Computed values

1. Ni5In in No. 65, (100) surface, 5.5 Å slab: HSE06 hybrid DFT net magnetic moment μ 0.68 μB per atom
2. Ti3Sn2N5 in No. 12, (100) surface, 5.0 Å slab: DFT-LDA theoretical energy gap 0.00 eV
3. MoPt4Ni3 in No. 12: DFT (PBEsol) (remark: doubtful: it relaxed to a cell whose proportions differ from the given one's by over 8%) electronic density of states near the Fermi level (within about 0.4 eV) 1.350 states/eV per atom, spin polarization near the Fermi level -9.85 %, largest local magnetic moment (spin contribution) 0.272 μ_B
4. Zr6C3O2 in No. 12, neutral Vac(C) (site 1 of 2), 33-atom simulation cell: HSE06 hybrid DFT electronic density of states near the Fermi level (within about 0.4 eV) 0.299 states/eV per atom
5. calcium metavanadate in No. 15, (010) surface, 9.8 Å slab: HSE12 conduction band minimum below the vacuum level 3.94 eV
6. PtAu5Ag4 in No. 123: DFT (PBEsol) min. optical phonon freq. at Γ (imag. as negative) 26.57 cm-1
7. W3VS5Se3 in No. 156, neutral Va(W) (site 2 of 3), supercell size: 36 atoms, reference: pure elements: rVV10 defect formation energy 4.94 eV
8. lanthanum disulfide in No. 71: N12 volume 25.6 Å^3/atom; vs measured: LaS2 (Pnma): volume = 22.93 Å³/atom (diffraction)
9. Ga7P2AsSb4 in R3m, neutral P vacancy (site 2 of 2), 42-atom cell, from the pure elements: HSE06 hybrid DFT (remark: doubtful: it includes the strain energy of another functional's geometry) defect formation energy 2.78 eV
10. BeZnSe2 in No. 26, (010) surface, 13.2 Å slab: DFT-LDA (remark: doubtful: it includes the strain energy of another functional's geometry) γ_surf 0.54 J m⁻²
11. HgCd2 in I4/mmm: DFT (PBEsol) electronic density of states near the Fermi level (within about 0.2 eV) 0.276 states/eV per atom, average vF 13.12 10⁵ m/s
12. Y2CrMnO6 in P21/c, neutral Mn-on-Y antisite, 40-atom cell: HSEsol (remark: not the ground state; doubtful: the result may owe much to the strain of another method's geometry) theoretical largest Eg near the Fermi energy 0.479 eV, theoretical energy gap between occupied and unoccupied states 0.437 eV